Within DFT-PBE, A15 V₃Sb is found to have a mean atomic volume of 15.0 Å³/atom. Experimentally, it has a volume of 15.07 Å³/atom (diffraction).
Within rev-vdW-DF2, ReZrS₂Te₂ (P-6m2) (at 1 GPa) is found to have an a of 3.374 Å, a c of 13.45 Å, a density of 7.473 g/cm^3 and a mean nearest-neighbour distance of 2.678 Å.
Sn₃SrTe₄ (Pm-3m) was studied in SevenNet-0 (machine-learned potential), where its polycrystalline longitudinal sound velocity equals 3.342 km s⁻¹, its isotropic aggregate V_S equals 1.831 km s⁻¹ and its Debye temperature (elastic) equals 185.3 K.
NiMnCoFe (Pmmm) (-2% uniaxial strain along [100]) was studied in DFT-PBEsol, where its a equals 3.384 Å, its unit-cell edge length b equals 3.479 Å, its c equals 3.504 Å, its density equals 9.195 g/cm^3, its mean nearest-neighbour distance equals 2.427 Å and its distance from cobalt to the closest atom in its first coordination shell equals 2.427 Å.
Within DFT (LDA), cubic ZrPbO₃ (remark: doubtful) is found to have a reciprocal of the direction-averaged inverse hole effective mass of 1.570 mₑ.
CsCl-type ZrCu was studied in DFT-PBE, where its a equals 3.272 Å, its density equals 7.337 g/cm^3, its mean nearest-neighbour distance equals 2.834 Å and its closest interatomic contact involving copper equals 2.834 Å. When it is measured, a = 3.262 Å (CsCl type). When ZrCu (amorphous, metallic glass) is measured, the density is 7.33 g/cm³.
Sn₇Si₅ (C2) was studied in DFT-r2SCAN, where its mean atomic volume equals 28.3 Å³/atom.
MoReS3Se (P3m1) was studied in DFT-r2SCAN, where its electronic DOS in a window of about ±0.2 eV centered on the Fermi energy equals 0.408 states/eV per atom.